HSE06 run on tetragonal YC2 (space group I4/mmm), -2% uniaxial strain along [110] (remark: without LO-TO splitting) finished: highest optical phonon frequency at Γ = 1719 cm-1
HSE06 run on Ta2W4Mo (space group R-3m) (remark: without LO-TO splitting) finished: highest optical phonon frequency at Γ = 248 cm-1
PBEsol run on CuGaSn (space group F-43m) (remark: without LO-TO splitting) finished: highest optical phonon frequency at Γ = 169 cm-1
PET-OMAD-S (machine-learned potential) run on NaLiSrBr4 (space group Cm), at 1 GPa (remark: without LO-TO splitting) finished: highest optical phonon frequency at Γ = 265 cm-1
PBEsol run on Cd4SSe2Te (space group R3m), -2% biaxial strain in the (10-10) plane (remark: without LO-TO splitting) finished: highest optical phonon frequency at Γ = 278 cm-1
HISS run on Sn3NO4F3 (space group R3), at 5 GPa (remark: without LO-TO splitting) finished: highest optical phonon frequency at Γ = 1506 cm-1
PBEsol run on Ta2Nb (space group P4/nmm) (remark: without LO-TO splitting) finished: highest optical phonon frequency at Γ = 205 cm-1
PBEsol run on CaF2 (calcium fluoride) (space group Fm-3m), +1.12% shear strain between [110] and [001] (remark: without LO-TO splitting) finished: highest optical phonon frequency at Γ = 320 cm-1; vs measured: unstrained CaF2 (fluorite, Fm-3m): highest zone-centre phonon = 320 cm⁻¹ (Raman spectroscopy)
PBEsol run on rutile tin dioxide (space group P4_2/mnm), -2.4% biaxial strain in the (100) plane (remark: without LO-TO splitting) finished: highest optical phonon frequency at Γ = 746 cm-1; vs measured: unstrained SnO2 (rutile, P42/mnm): highest zone-centre phonon = 782 cm⁻¹ (single crystal, B2g, Raman active)
PET-OMat-S (machine-learned potential) run on Co2TiSi2 (space group I4/mmm) (remark: without LO-TO splitting) finished: highest optical phonon frequency at Γ = 528 cm-1
r2SCAN run on Mg2Zn6S5Se3 (space group P3m1) (remark: without LO-TO splitting) finished: highest optical phonon frequency at Γ = 375 cm-1
PBEsol run on SnAlF5 (space group Immm) (remark: without LO-TO splitting) finished: highest optical phonon frequency at Γ = 594 cm-1
r2SCAN run on BaSrF2Br2 (space group P4mm) (remark: without LO-TO splitting) finished: highest optical phonon frequency at Γ = 278 cm-1
r2SCAN+D3(BJ) run on berndtite (tin disulfide) (space group P-3m1), +0.8% biaxial strain in the (10-10) plane (remark: without LO-TO splitting) finished: highest optical phonon frequency at Γ = 344 cm-1; vs measured: unstrained SnS2 (P-3m1): highest zone-centre phonon = 339 cm⁻¹ (single crystal, room-temperature far-infrared reflectivity)
r2SCAN run on MgLa2 (space group Cmcm) (remark: without LO-TO splitting) finished: highest optical phonon frequency at Γ = 198 cm-1
PBEsol run on HfZrO4 (HZO) (space group I-4m2) (remark: without LO-TO splitting) finished: highest optical phonon frequency at Γ = 638 cm-1
r2SCAN run on BeMgSn2Sb4 (space group I-42m) (remark: without LO-TO splitting) finished: highest optical phonon frequency at Γ = 455 cm-1
r2SCAN run on LaInF6 (space group Fm-3m), +2% biaxial strain in the (001) plane, other dimensions held (remark: without LO-TO splitting) finished: highest optical phonon frequency at Γ = 555 cm-1
HSE06 run on CsBr (cesium bromide) (space group P6_3/mmc), on the lattice of CsI (remark: without LO-TO splitting) finished: highest optical phonon frequency at Γ = 66 cm-1; vs measured: unstrained CsBr (Pm-3m): highest zone-centre phonon = 76.39 cm⁻¹ (measured phonon dispersion)
PBEsol run on γ-Ge2SiN4, +1% biaxial strain in the (111) plane (remark: without LO-TO splitting) finished: highest optical phonon frequency at Γ = 835 cm-1
r2SCAN+D3(BJ) run on MgS2O6 (space group R3) (remark: without LO-TO splitting) finished: highest optical phonon frequency at Γ = 1233 cm-1
PET-OMat-S (machine-learned potential) run on Na2TlGaSe6 (space group Cm) (remark: without LO-TO splitting) finished: highest optical phonon frequency at Γ = 205 cm-1
PET-OMat-S (machine-learned potential) run on La3Y3InGa2Ge3 (space group C2), -1.5% biaxial strain in the (001) plane (remark: without LO-TO splitting) finished: highest optical phonon frequency at Γ = 191 cm-1
GFN1-xTB (tight binding) run on Pb4SnSe5 (space group C2/m) (remark: without LO-TO splitting) finished: highest optical phonon frequency at Γ = 184 cm-1; vs measured: Pb0.8Sn0.2Se (alloy, Fm-3m): highest zone-centre phonon = 49 cm⁻¹ (film, 300 K, infrared reflectance)